Crystal; Space group; System; Functional; Remark; Result; experimental value
MgCdHg₃Te₅; Imm2, #44; -; PBEsol; -; E_f -0.32 eV atom⁻¹; -
La₂CoHfO₆; P4/mmm, #123; -; SCAN; -; "DOS near E_F (about ±0.2 eV) 0.097 states/eV per atom; spin polarization around the Fermi energy 59.12 %"; -
BaNiS2; P4/nmm; +2% uniaxial strain along [110]; PBEsol; -; "length of lattice vector a 4.374 Å; cell length c 8.733 Å; mass density 5.173 g/cc; mean distance to the closest neighbouring atom 2.476 Å; shortest center-to-vertex distance in the Ba coordination polyhedron 3.079 Å; longest center-to-vertex distance in the Ba coordination polyhedron 3.646 Å"; "unstrained BaNiS2 (tetragonal layered, edge-sharing NiS5 pyramids, P4/nmm): a = 4.44, c = 8.897 Å (single crystal, single-crystal x-ray diffraction); unstrained BaNiS2 (tetragonal, P4/nmm): density = 4.94 g/cm³ (single crystal, directly measured density)"
Ti₂NiSi; I4̄m2, #119; constrained to the Mn₂NiSi lattice; PBEsol; -; net magnetization 0.00 Bohr magnetons per atom; -
InS; -; two-dimensional (2D) nanosheet, uniaxial strain of -0.75% in the sheet plane, transverse to the shortest primitive vector; PBE+SOC; -; electron band mass 0.25 m₀; -
BiTeCl; P6₃mc, #186; -1% biaxial strain parallel to (0001); HSE06@PBE; -; calculated energy band gap 1.80 eV; BiTeCl (P63mc): band gap = 0.77 eV (an absorption edge that doping may raise slightly, at 5 K, by infrared transmission, on thin flakes)
MgSnN2; P-6m2; -; PBE+D3(BJ); -; cell volume per atom 13.0 Å³ per atom; -
HfZrS₄; P1, #1; -; LDA; doubtful: it includes the strain energy of another functional's geometry; ΔE relative to the C2/m ordered structure (33% unlike pairs) 0.148 meV/atom; -
rock-salt NaCl; Fm-3m; -; PBEsol; -; "length of lattice vector a 5.594 Å; mass density 2.217 g/cc; mean distance to the closest neighbouring atom 2.797 Å; shortest center-to-vertex distance in the Cl coordination polyhedron 2.797 Å; longest center-to-vertex distance in the Cl coordination polyhedron 2.797 Å"; a = 5.641 Å (single crystal, from 2d spacing of (200) planes), density = 2.2 g/cm³ (rocksalt, 298 K)
HfSiC2; P3m1; +2.25% shear strain between [1-100] and [0001]; PBE; -; wavenumber of the lowest-lying optical phonon at the Brillouin zone centre (negative if imaginary) 23.30 1/cm; -
Sb₂AlP₂As; P3m1, #156; -; PBEsol; -; cell volume per atom 27.9 Å³ per atom; -
CdZnSi₂O₆; R3, #146; +3% strain applied along the [11̄00] axis; PBEsol; doubtful; hole conductivity effective mass (directional harmonic mean) 2.098 m₀; -